First-principles data

K4Ag3AuC8 (Fmmm) by DFT (r2SCAN) → direction-averaged hole mass m_h (harmonic mean) 1.924 m_e, mixing enthalpy with respect to P42/mmc KAgC2 and P42/mmc KAuC2 -0.468 meV atom⁻¹
MgLa2VO6 (R-3), neutral vanadium antisite on the lanthanum site, calculated in a cell of 30 atoms by TASK → net magnetic moment of the simulation cell (spin only) 5 Bohr magnetons, maximum site-projected spin moment 2.132 Bohr magnetons
SrYAuSe3 (P21/m) by DFT-PBEsol → E_form -1.49 eV atom⁻¹
Nb2W2S5Te3 (P3m1), neutral S-on-Te antisite (site 2 of 3), 36-atom cell by r2SCAN+D3(BJ) → DOS within ~0.4 eV of E_F 0.426 states/eV per atom
CdHgZn2Te4 (Amm2), neutral cadmium vacancy defect, calculated in a cell of 32 atoms by DFT (r2SCAN) → mean outward relaxation of the nearest neighbours around the defect -0.234 Å, maximum change in position of a host atom 0.255 Å
MgCdSe2 (010) (Cm), thickness t = 4.3 Å by hybrid DFT (HSE06) → calculated VBM–CBM gap 3.37 eV
Ru6Pt4CuNiAl4 (I4/mmm) by DFT (r2SCAN) → V/N 13.6 Å^3/atom
Ca2PdIn (P4/mmm) by DFT-PBEsol → E_form -0.55 eV atom⁻¹
Ru4FeIr4 (I4/mmm), (101) surface, 13.6 Å film by DFT-PBEsol → mean distance to the closest neighbouring atom 2.591 Å, extent of the slab's atomic coordinates along the surface normal 12.25 Å, closest atom–atom distance 2.543 Å
Ba2RhPdGa (P4/nmm) by OFR2 → DOS within ~0.4 eV of E_F 0.455 states/eV per atom
TiMo (010) (Pmmn), thickness t = 8.9 Å by BLYP → work function Φ 3.55 eV
HfTiN2 (P63/mmc), (11-20) surface, 6.1 Å film by DFT (r2SCAN) → DOS within ~0.2 eV of E_F 0.308 states/eV per atom
Ca3ZnO (R-3m), oxygen-site fluorine, 1 in every 7 substituted by DFT (LDA) → DOS within ~0.4 eV of E_F 0.651 states/eV per atom
Sr2TiPd3As4 (P-4m2) by DFT-PBEsol → DOS within ~0.4 eV of E_F 0.470 states/eV per atom
BaSrSi (F-43m), (110) surface, 8.2 Å film by r2SCAN+SOC (remark: doubtful: it includes the strain energy of another functional's geometry) → surface energy 0.57 J/m²
Sn5S6Se4 (C2/m), atomically thin sheet, 1-layer slab by HISS → calculated E_g (direct) 2.107 eV [experimental value: bulk SnS1.2Se0.8 (alloy, P-3m1): optical gap 1.71 eV (300 K, piezoreflectance)]
W3RhB3 (Cmcm), neutral W vacancy (4-fold site), 42-atom cell, from the pure elements by r2SCAN+SOC (remark: doubtful: it includes the strain energy of another functional's geometry) → formation enthalpy 2.03 eV
BaAgIn6 (P4/mmm) by DFT-PBEsol → DOS within ~0.4 eV of E_F 0.331 states/eV per atom
Ge4Bi2TaNbO12 (P1) by rev-vdW-DF2 (remark: doubtful: the cell and its end members may not have kept one structure) → mixing enthalpy with respect to R3 Ge2BiNbO6 and R3 Ge2BiTaO6 2.014 meV atom⁻¹
Ni2Al2Se5 (P-3m1) by r2SCAN+rVV10 (remark: not the ground state; doubtful) → E_form -0.61 eV atom⁻¹
Ag3AuSe2 (R32), (10-10) surface, 4.2 Å film by DFT (r2SCAN) → ionization energy 5.40 eV
Zn2SiO4 (I-42d) by DFT-PBEsol → V/N 11.4 Å^3/atom [experimental value: Zn2SiO4 (R-3): volume 12.52 Å³/atom (diffraction)]
Sn3Si5Ge8 (R3m), germanium-site antimony (site 5 of 8), 1 in every 24 substituted by BEEF-vdW (remark: doubtful: it includes the strain energy of another functional's geometry) → ΔE_sub 0.69 eV
K3Ta2PbO9 (P-3m1), potassium-site yttrium (site 1 of 2), 1 in every 6 substituted by DFT (r2SCAN) → unit-cell parameter a 5.707 Å, c-axis lattice parameter 7.075 Å, mean dopant–neighbour distance over the 12 closest atoms 2.761 Å, relative change in volume per atom -2.070 %
Hf5C4N (110) (I4/m), thickness t = 10.3 Å by N12 → work function Φ 3.11 eV
ZrMo2SiC4 (P3m1), zirconium-site tantalum, 1 in every 4 substituted by HISS → DOS within ~0.4 eV of E_F 0.176 states/eV per atom
Ni2Au2In (C2/c) by mBEEF → DOS within ~0.4 eV of E_F 0.645 states/eV per atom
PtSnMoS6 (P312), atomically thin sheet, 1-layer slab by hybrid DFT (HSE06) (remark: doubtful: the cells may differ in a second way, such as a distortion that only some of them made, so their differences needn't come from the stated change) → ionization energy 6.11 eV
geikielite (MgTiO3) (R-3), titanium-site cadmium, 12.5% Cd doping by r2SCAN+D3(BJ) → net magnetic moment of the simulation cell (spin only) 2 Bohr magnetons, maximum site-projected spin moment 0.362 Bohr magnetons
V3Mn2Al2 (R-3m) by DFT (r2SCAN) (remark: doubtful) → DOS within ~0.4 eV of E_F 0.664 states/eV per atom, spin polarization ratio near the Fermi energy 19.19 %, maximum site-projected spin moment 2.881 Bohr magnetons
Sc3MnAl3Si2 (P-62m), (10-10) surface, 5.7 Å film by DFT-PBEsol (remark: not the ground state) → work function Φ 3.68 eV
In6GaAlN8 (Cm), neutral nitrogen vacancy defect (site 3 of 8), calculated in a cell of 32 atoms by hybrid DFT (HSE06) → calculated maximum gap around the Fermi energy 1.648 eV, calculated gap between the highest occupied and lowest unoccupied levels 0.000 eV